{"compound": "monoclinic Os3NiSb3As5", "space_group": "Pm", "system": "same cell size and shape as Fe3NiSb3As5", "method": "r2SCAN", "remark": "doubtful: the average over energy may be far from the value at the Fermi level itself, and can even change the other way", "density of states within about 0.4 eV of the Fermi level [states/eV per atom]": 0.230}
{"compound": "tetragonal PtPdNi2", "space_group": "I4/mmm", "method": "SCAN", "density of states within about 0.2 eV of the Fermi level [states/eV per atom]": 1.015, "mean Fermi velocity [10⁵ m/s]": 3.498, "spin polarisation near the Fermi level [%]": -64.07, "largest spin moment on one atom [μB]": 0.995}
{"compound": "sidorenkite (Na3MnCPO7)", "system": "uniaxial strain ε = +1.6% along [010]", "method": "PBEsol", "lattice constant a [Å]": 5.133, "lattice constant b [Å]": 6.845, "lattice constant c [Å]": 8.939, "density [g/cm³]": 2.949, "mean distance to the nearest neighbour [Å]": 1.696, "shortest distance from Mn to its first shell of neighbours [Å]": 2.063, "experimental value": "Na3MnCPO7 (P21/m): a = 8.99, b = 6.74, c = 5.16 Å (synchrotron powder XRD, on the paper's own axes); unstrained Na3MnCPO7 (sidorenkite, P21/m): density 2.98 g/cm³ (single crystal, calculated from X-ray cell)"}
{"compound": "tetragonal TaVN2", "space_group": "P4/mmm", "system": "under 5 GPa pressure", "method": "PBE", "volume [Å³ per atom]": 9.8}
{"compound": "monoclinic InGa3Se4", "space_group": "Cm", "system": "under biaxial strain of -1.6% in the (100) plane", "method": "r²SCAN+D3(BJ)", "calculated band gap [eV]": 1.54}
{"compound": "wurtzite zinc sulphide", "space_group": "P6_3mc", "method": "Stillinger-Weber (force field)", "elastic constant C44 [GPa]": 20.39, "Poisson's ratio (Hill average)": 0.372, "longitudinal speed of sound in a polycrystal [km/s]": 5.163, "transverse speed of sound in a polycrystal [km/s]": 2.330, "elastic Debye temperature [K]": 289.4, "experimental value": "C44 28.6 GPa, Poisson's ratio 0.31 (single crystal); ZnS (cubic, F-43m): Debye temperature 330 K; ZnS (sphalerite, F-43m): longitudinal speed of sound 5.38 km/s, transverse speed of sound 2.56 km/s (mean value for mineral)"}
{"compound": "HfTiTe4", "system": "two-dimensional structure", "method": "optB88-vdW", "density of states within about 0.2 eV of the Fermi level [states/eV per atom]": 0.372}
{"compound": "trigonal Mo2S3Se", "space_group": "P-3m1", "system": "under biaxial strain of +1% in the (0001) plane", "method": "GLLB-SC", "calculated smallest direct gap [eV]": 1.690}
{"compound": "trigonal AlB2As2P", "space_group": "P3m1", "method": "PW91", "density of states within about 0.4 eV of the Fermi level [states/eV per atom]": 0.106}
{"compound": "tetragonal Pb2HfSnO6", "space_group": "I4/m", "method": "PBE", "volume [Å³ per atom]": 14.0}
{"compound": "tetragonal perovskite PTO", "system": "+1.6% strain along [001], no Poisson relaxation", "method": "PET-OMat-S (machine-learned potential)", "lowest optical phonon at the zone centre (negative if imaginary) [cm⁻¹]": 92.24}
{"compound": "zinc blende copper(I) chloride", "method": "LDA", "Poisson's ratio (Hill average)": 0.427, "longitudinal speed of sound in a polycrystal [km/s]": 4.425, "transverse speed of sound in a polycrystal [km/s]": 1.581, "elastic Debye temperature [K]": 205.1, "experimental value": "Poisson's ratio 0.396 (zincblende, Hill average from single-crystal stiffnesses, ultrasonic pulse), longitudinal speed of sound 3.512 km/s (zincblende, Hill average from single-crystal stiffnesses, ultrasonic pulse), transverse speed of sound 1.456 km/s (zincblende, Hill average from single-crystal stiffnesses, ultrasonic pulse), Debye temperature 179 K"}